Mn3(NH3)Se3 (space group No. 11) by r2SCAN+rVV10 → magnetic moment 0.00 μB/atom
Rb2HgO2 (space group No. 139) by r²SCAN → magnetic moment 0.00 μB/atom
RbBaSb (space group No. 194) by r2SCAN+rVV10 → magnetic moment 0.00 μB/atom
AgCrSe2 (space group No. 160) by PBE → magnetic moment 0.00 μB/atom [experiment: saturation moment per atom = 0.7 μB (hexagonal delafossite-type, polar R3m, single crystal, in a saturating field, pulsed-field magnetization)]